When Zn2SeTe in P-4m2 is calculated with PBEsol, the lattice constant a is 4.147 Å, the lattice constant c is 5.840 Å, the density is 5.576 g/cm³, the mean distance to the nearest neighbour is 2.507 Å, the shortest distance from Zn to its first shell of neighbours is 2.476 Å and the longest distance from Zn to its first shell of neighbours is 2.599 Å.

When GeSi3 in P-4m2 (+4.5% shear strain between [110] and [001]) is calculated with GFN1-xTB (tight binding), the energy relative to the unstrained cell is 7.501 meV/atom and the shear stress is 2.357 GPa.

We ran PBE on BaCO3 (barium carbonate) in R3m (+3% uniaxial strain along [0001]) and found that its volume is 16 Å³ per atom. In experiments on unstrained BaCO3 (Pnma), the volume is 15.23 Å³/atom (298 K, diffraction).

We ran WC on hexagonal molybdenum phosphide (at 4 GPa) and found that its density of states within about 0.2 eV of the Fermi level is 0.373 states/eV per atom and its mean Fermi velocity is 6.426 10⁵ m/s.

When AlB2N2P in I-4m2 (+2.4% biaxial strain in the (001) plane, other dimensions held) is calculated with PBEsol, the mean distance to the nearest neighbour is 1.799 Å, the shortest distance from Al to its first shell of neighbours is 1.889 Å and the longest distance from Al to its first shell of neighbours is 1.889 Å.

We ran PET-OMAD-S (machine-learned potential) on CsCl-type LiAg and found that its volume is 15 Å³ per atom. When it is measured, the volume is 15.90 Å³/atom (diffraction).

We ran GW (G0W0@PBEsol) on zinc-blende AlAs in F-43m (-2% biaxial strain in the (111) plane) and found that its calculated band gap is 1.8 eV. In experiments on unstrained AlAs (F-43m), the band gap is 2.17 eV (298 K).

When chalcopyrite CuGaTe2 in I-42d is calculated with PET-OMAD-S (machine-learned potential), the shear modulus (Hill average) is 22.43 GPa, the Young's modulus (Hill average) is 58.99 GPa, the elastic constant C11 is 71.35 GPa, the elastic constant C12 is 44.30 GPa, the elastic constant C13 is 43.94 GPa and the elastic constant C33 is 71.36 GPa. In experiments on CuGaTe2 (I-42d), the Young's modulus is 60.4 GPa (chalcopyrite, ultrasound).

We ran PBEsol on delafossite CuLaO2 (remark: doubtful) and found that its mean electron effective mass is 0.74 electron masses.

When AlBAs2 in R3m (-0.75% biaxial strain in the (0001) plane) is calculated with PBEsol, the bulk modulus is 95 GPa.

When cubic SrF2 in Fm-3m (-0.8% biaxial strain in the (001) plane) is calculated with PBE+D3(BJ), the volume is 16 Å³ per atom. As measured, unstrained SrF2 (Fm-3m) has a volume of 16.26 Å³/atom (diffraction).

We ran PBEsol on HSE06 bands+SOC on InAlN2 in R3m (-1.5% biaxial strain in the (0001) plane) and found that its electron mobility at 300 K (mean over directions) is 1061 cm²/(V s), its electron mobility at 300 K (in the strained plane, on average) is 932.4 cm²/(V s), its electron mobility at 300 K (normal to the strained plane) is 1317 cm²/(V s), its hole mobility at 300 K (mean over directions) is 42.76 cm²/(V s), its hole mobility at 300 K (in the strained plane, on average) is 58.45 cm²/(V s) and its hole mobility at 300 K (normal to the strained plane) is 11.37 cm²/(V s).

We ran PBE+D4+U on zinc-blende ZnS in F-43m (+2% uniaxial strain along [110]) and found that its volume is 19 Å³ per atom. As measured, unstrained ZnS (F-43m) has a volume of 19.78 Å³/atom (diffraction).

We ran r2SCAN on NbSiAs in P4/nmm (-3.6% biaxial strain in the (001) plane) (remark: doubtful: the k-mesh, or the interpolation on it, may be too coarse) and found that its resistivity at 300 K is 32 μΩ cm. When unstrained NbSiAs (P4/nmm) is measured, the resistivity is 410 μΩ cm (300 K).

When oldhamite (calcium sulfide) is calculated with PBE, the bulk modulus is 57 GPa. As measured, CaS (Fm-3m) has a bulk modulus of 64 GPa.

When ZnLa in Pm-3m is calculated with PBEsol, the elastic constant C44 is 39.36 GPa, the Drude plasma energy (mean over directions) is 5.065 eV, the resistivity times mean free path, ρλ (mean over directions) is 10.73 10⁻¹⁶ Ω m², the Poisson's ratio (Hill average) is 0.280, the longitudinal speed of sound in a polycrystal is 3.621 km/s and the transverse speed of sound in a polycrystal is 2.003 km/s.